DFT results

Mn3PtF8 in P-42m / GGA-PBEsol / maximum site-projected spin moment: 4.396 μ_B
HfNbVTiO8 in Pmmm / HSE / maximum site-projected spin moment: 1.417 μ_B
Mn7CdO12 in Im-3 / r²SCAN / maximum site-projected spin moment: 3.890 μ_B
NiBiSbTe4, 2D slab / GGA-PBE / maximum site-projected spin moment: 0.873 μ_B
Ag2NiSi2O6 in Fdd2 / r²SCAN / maximum site-projected spin moment: 1.680 μ_B
CoCdZn2O4 in Pm / GGA-PBE / maximum site-projected spin moment: 2.546 μ_B
tetragonal BiFeO3 / vdW-DF / maximum site-projected spin moment: 3.710 μ_B; vs observed: BiFeO3 (perovskite, R3c): ordered moment 3.7 μB (for Fe, neutron diffraction)
cubic perovskite KNiF3 in Pm-3m, +3% (001) biaxial strain / HSE / maximum site-projected spin moment: 1.753 μ_B; vs observed: unstrained KNiF3 (cubic, Pm-3m): ordered moment 2.2 μB (for Ni, 4.2 K)
α-HFeO2 / r²SCAN / maximum site-projected spin moment: 3.734 μ_B; vs observed: ordered moment 3.64 μB (for Fe, 64.8 K, neutron powder diffraction)
CrBr2 in P-1, -0.5% (001) biaxial strain / PBE+D3(BJ) / maximum site-projected spin moment: 3.380 μ_B / E(ε) − E(0): 0.344 meV/atom / direction-averaged in-plane stress σ_ip (positive for tension): -0.292 GPa
Zr3Ni2Zn in Fd-3m / GGA-PBE / maximum site-projected spin moment: 0.000 μ_B
YGdO3 in P3m1 / HSE03 / maximum site-projected spin moment: 6.842 μ_B
MgNi2Al2O7 in C2/c / r²SCAN / maximum site-projected spin moment: 1.890 μ_B
Rb2KNi3F9 in P4/mmm / r²SCAN / maximum site-projected spin moment: 1.790 μ_B
CrN in I4/mmm / GGA-PBE / maximum site-projected spin moment: 2.065 μ_B; vs observed: CrN (orthorhombic, Pnma): ordered moment 2.4 μB (for Cr)
Ba4Co2O7 in Cmce / r²SCAN / maximum site-projected spin moment: 2.810 μ_B